Simulation summary

r2SCAN+rVV10 run on LaPt2B (#180) finished: V/N = 17.5 Å^3/atom [expt.: volume = 17.38 Å³/atom (diffraction)]
DFT (r2SCAN) run on Ba3Pb5S8 (R3m) finished: V/N = 29.4 Å^3/atom
DFT-PBE run on Ti2SiAs3 (#115) finished: V/N = 16.4 Å^3/atom
DFT (r2SCAN) run on Li2GeN2 (P-3m1) finished: V/N = 8.6 Å^3/atom
DFT-PBE run on YbZr3Cu2 (#123) finished: V/N = 20.5 Å^3/atom
DFT-PBE run on YBeBr (#164) finished: V/N = 25.5 Å^3/atom
DFT (r2SCAN) run on HfNb4C3N2 (#166) finished: V/N = 11.3 Å^3/atom
DFT (r2SCAN) run on RbLi2Re3O12 (R-3) finished: V/N = 17.0 Å^3/atom
r2SCAN+rVV10 run on CsGaTe2 (#15) finished: V/N = 39.6 Å^3/atom
r2SCAN+rVV10 run on ordered Cs0.75Rb0.25O (#5) finished: V/N = 24.5 Å^3/atom
r2SCAN+rVV10 run on Na2MgSnTe4 (I-4) finished: V/N = 36.0 Å^3/atom
DFT (r2SCAN) run on δ′-dititanium nitride (#141) finished: V/N = 12.6 Å^3/atom [expt.: volume = 12.58 Å³/atom (diffraction)]
DFT (r2SCAN) run on NaCl-type lanthanum monoantimonide finished: V/N = 35.3 Å^3/atom [expt.: volume = 34.17 Å³/atom (diffraction)]
DFT (r2SCAN) run on SrRhIrAs2 (#119) finished: V/N = 20.1 Å^3/atom
r2SCAN+rVV10 run on Pt2H (#160) finished: V/N = 11.5 Å^3/atom
DFT (r2SCAN) run on NaTi3N4 (#47) finished: V/N = 9.8 Å^3/atom